Computed values

Q: What does GGA-PBEsol give for Mg₃ZnO₄ (P4̄3m)?
A: The volume is 11.9 Å³ per atom.

Task: estimate the r²SCAN+SOC result for WAlSe₂S₂ (Cmmm).
Answer: volume 20.7 Å³ per atom

Q: What does r²SCAN+D3(BJ) give for HfRuIBr₅ (Cm)?
A: The volume is 30.3 Å³ per atom.

Task: estimate the GGA-PBEsol result for Mg₃S₂Se (Immm).
Answer: volume 18.3 Å³ per atom

Task: estimate the r²SCAN+SOC result for Al₄Se₃S₂ (C2/m).
Answer: volume 19.6 Å³ per atom

Task: estimate the AM05 result for ZnNi₂AuN (P4/mmm).
Answer: volume 11.3 Å³ per atom

Q: What does MACE-MPA-0 (machine-learned potential) give for BePb₂S₃ (Immm)?
A: The volume is 21.8 Å³ per atom.

Q: What does HSE06 give for HfTa₂Nb₃C₆ (P4/mmm)?
A: The volume is 11.2 Å³ per atom.

Task: estimate the HSEsol result for In₂Si (I4/mcm).
Answer: volume 22.2 Å³ per atom

Q: What does r²SCAN+D3(BJ)-ATM give for arsenic trisulfide (Pnma)?
A: The volume is 22.1 Å³ per atom.
In the lab, As2S3 (P21/c) shows a volume of 23.38 Å³/atom (diffraction).

Task: estimate the GGA-PBEsol result for Ca2SiGeO6 (Fm-3m).
Answer: volume 9.7 Å³ per atom

Q: What does PET-OMAD-S (machine-learned potential) give for α-strontium metasilicate ((100) plane strained biaxially by -1.6%)?
A: The volume is 14.5 Å³ per atom.
In experiments on unstrained SrSiO3 (C2/c), the volume is 14.92 Å³/atom (293 K, diffraction).

Q: What does GGA-PBEsol give for VMoSi₄C₆ (P3m1)?
A: The volume is 10.9 Å³ per atom.

Task: estimate the HSE06 result for LaPdAg₂ (R3m).
Answer: volume 22.8 Å³ per atom

Task: estimate the r²SCAN+SOC result for KTlH₂Br₄ (I422).
Answer: volume 27.8 Å³ per atom

Task: estimate the GFN1-xTB (tight binding) result for Ga3AlPAs3 (R3m).
Answer: volume 23.0 Å³ per atom